First-principles data

1. cubic GaAs, +1% biaxial strain in the (110) plane: PBEsol+D3 E$_{strain}$ 2.118 meV per atom, mean biaxial stress (tension positive) 1.500 GPa
2. Bi$_2$InO$_4$F [C2/m]: r²SCAN average electron effective mass 0.49 m₀
3. HfZrTi2N2 [Pm]: HSE enthalpy of formation -1.31 eV atom⁻¹
4. HgPbSn$_2$Te$_4$ [P2/m]: GGA-PBEsol average Hg-site bond length (6 nearest neighbors) 3.114 angstrom
5. GaCuO$_2$ [C2/m]: r²SCAN θ$_D$ from the mean sound velocity 484.3 K
6. K$_4$Na$_2$Li$_2$Te$_3$Se [Fmm2]: evGW0@r2SCAN calculated band gap 3.94 eV
7. Sn2SiGe2 [R3m]: PET-OMat-S (machine-learned potential) C44 27.76 GPa, largest normal-mode wavenumber at the simulation cell's Brillouin-zone center 358.1 1/cm, energy relative to the composition-weighted average of Sn$_2$Si$_3$ and Sn$_2$Ge$_3$ in their R3m forms 5.405 meV per atom, Poisson's ratio (Hill) 0.237, empirically estimated Vickers hardness 4.722 GPa, polycrystalline longitudinal elastic wave velocity v$_l$ 4.306 km s⁻¹
8. MnGa$_4$ [Im$\bar{3}$m], at 4 GPa: WC DOS near E$_F$ (about ±0.4 eV) 0.411 states/eV per atom, maximum local spin moment 0.972 μ_B; vs experiment: MnGa4 (Im-3m): ordered moment = 0.8 μB (for Mn, at 1.5 K, by neutron powder diffraction, on a polycrystal)
9. CdZn2SeTeS [Cm, No. 8]: GGA-PBEsol hole conductivity effective mass (directional harmonic mean) 0.239 m₀, shear modulus (VRH average) 22.29 GPa, modulus of elasticity (Hill average) 59.16 GPa, Poisson's ratio (Hill) 0.327, polycrystalline longitudinal elastic wave velocity v$_l$ 4.017 km s⁻¹
10. Hf3C2N [I4/mmm]: r²SCAN (remark: doubtful: two programs disagree under PBEsol) enthalpy of formation -1.45 eV atom⁻¹
11. MgHg$_5$Se$_4$Te$_2$ [P31m]: PET-OMat-S+D3(BJ) (machine-learned potential) cell volume per atom 30.7 Å^3/atom
12. MgHgZn$_2$Te$_2$Se$_2$ [C2]: HSE enthalpy of formation -0.73 eV atom⁻¹
13. LaSiAl3 [I4mm], on the lattice of LaGaAl3: OFR2 DOS near E$_F$ (about ±0.2 eV) 0.420 states/eV per atom
14. Be$_4$TeO$_7$ [F$\bar{4}$3m]: r²SCAN frequency of the lowest Γ-point optical mode (negative values denote imaginary frequencies) 178.2 1/cm, orientation-averaged phonon thermal conductivity at 300 K 65.99 W/m-K, κ$_l$,avg (300 K, no isotope scattering) 69.63 W/m-K
15. In$_4$AsPBi$_2$ [I$\bar{4}$], -0.75% biaxial strain in the (001) plane: r²SCAN (remark: without LO-TO splitting) highest-frequency Γ mode without LO–TO splitting 296 1/cm
16. GaAl2BP4 [Pm]: r²SCAN frequency of the lowest Γ-point optical mode (negative values denote imaginary frequencies) 117.9 1/cm